DFT results

Q: What does GGA-PBE give for B2NAs (space group P-4m2) (+2% biaxial strain in (100), no Poisson relaxation)?
A: The energy relative to the unstrained cell is 11.94 meV/atom and the mean in-plane stress, positive in tension is 9.485 GPa.

Task: estimate the GGA-PBEsol result for IrRhAl2 (space group P4/mmm).
Answer: density 10.94 g/cm³, mean distance to the nearest neighbour 2.582 Å, lattice constant a 4.221 Å, lattice constant c 2.975 Å and mean distance from the Ir site to its 8 nearest neighbours 2.582 Å

Task: estimate the GGA-PBEsol result for Ti2HfCN2 (space group I4/mmm).
Answer: lowest optical phonon at the zone centre (negative if imaginary) 188.1 cm⁻¹, resistivity from phonons at 300 K (in the basal plane) 31.71 μΩ cm, resistivity from phonons at 300 K (along c) 17.74 μΩ cm, electron-phonon coupling constant λ 0.783 and electrons' mean free path at 300 K 3.699 nm

Q: What does PET-OMAD-S (machine-learned potential) give for rock-salt RbI (space group Fm-3m)?
A: The shear modulus (Hill average) is 4.97 GPa, the Young's modulus (Hill average) is 12.95 GPa, the elastic constant C11 is 25.89 GPa, the elastic constant C12 is 3.56 GPa, the elastic constant C44 is 2.68 GPa and the highest zone-centre vibration of the computed cell is 73.49 cm⁻¹.
Experimentally, it has a shear modulus of 5.02 GPa (rock salt, 300 K, Hill average of measured single-crystal constants, ultrasonic pulse), a Young's modulus of 13.04 GPa (NaCl structure, polycrystal, 298 K, Voigt-Reuss-Hill average of single-crystal constants, from single-crystal elastic constants), a C11 of 25.6 GPa (single crystal, 298 K, adiabatic), a C12 of 3.78 GPa (B1, single crystal, 298 K, adiabatic) and a C44 of 2.78 GPa (NaCl structure, single crystal, 298 K, adiabatic, ultrasonic).

Q: What does GGA-PBEsol give for ordered CaSe0.75S0.25 (space group Pm-3m)?
A: The density is 3.616 g/cm³, the mean distance to the nearest neighbour is 2.910 Å, the lattice constant a is 5.820 Å, the mean distance from S to its 6 nearest neighbours is 2.910 Å and the mean distance from Se to its 6 nearest neighbours is 2.910 Å.

Task: estimate the GFN1-xTB (tight binding) result for face-centered cubic Ir (+3% biaxial strain in (001), no Poisson relaxation).
Answer: energy relative to the unstrained cell 41.10 meV/atom and mean in-plane stress, positive in tension 12.33 GPa

Task: estimate the LDA result for 2H-SnS2 (space group P-3m1) ((0001) in-plane biaxial strain of -1%).
Answer: calculated band gap 1.12 eV
In the lab, unstrained SnS2 (2H polytype, hexagonal layered, P-3m1) shows a band gap of 2.25 eV (single crystal, 300 K, FTIR optical absorption).

Task: estimate the LDA result for V (space group Im-3m).
Answer: elastic constant C44 15.72 GPa, Poisson's ratio (Hill average) 0.428, longitudinal speed of sound in a polycrystal 6.093 km/s, transverse speed of sound in a polycrystal 2.161 km/s and elastic Debye temperature 314.2 K
Experimentally, V (Im-3m) has a C44 of 43.2 GPa (bcc, 298 K), a Poisson's ratio of 0.365 (isotropic mean value), a longitudinal speed of sound of 6023 m/s (293 K), a transverse speed of sound of 2.8 km/s (isotropic average of ultrasonic elastic constants of Katahara et al.) and a Debye temperature of 380 K (bcc, calorimetric).